Compound & Space group & Case & measured & Functional & Calculated band-gap energy [eV] \\
\hline
NbBiBa$_2$O$_6$ & C2/m & - & NbBiBa2O6 (double perovskite, R-3): band gap = 2.8 eV (film, 300 K, UV-vis-NIR absorption) & HSE06 & 3.04 \\
AgCo$_4$Al$_3$ & P3m1 & - & - & r2SCAN & 0.00 \\
FeNi & P4/mmm & on the lattice of FePt & - & PBEsol+SOC & 0.00 \\
C$_{10}$H$_{10}$O$_4$Te$_2$ & P$\bar{1}$ & P = 1.5 GPa & - & evGW0@r2SCAN & 4.60 \\
Ba3MgTa2O9 & P-3m1 & at 3 GPa & - & HLE17 & 3.65 \\
IrCuAl2 & Cmme & - & - & HSE12s+SOC & 0.00 \\
ScNd$_2$NO$_3$ & I4mm & - & - & HSE06 & 2.58 \\
Fe3Co3Pt2 & Fmmm & -1.5% biaxial strain in the (010) plane & - & HSE06 & 0.00 \\
OsRhPtNi & Pmmm & - & - & HSE06 & 0.00 \\
Ca$_2$GeS$_3$ & C2/c & - & - & r2SCAN & 2.51 \\
SiO2 & Ia-3d & +0.75% biaxial strain in the (111) plane & unstrained SiO2 (phase not stated): band gap = 9.0 eV (indirect) & HSE06 & 7.39 \\
AlPt$_3$ & Pm$\bar{3}$m & (110)-plane biaxial strain: +0.8% & - & HSE06 & 0.00 \\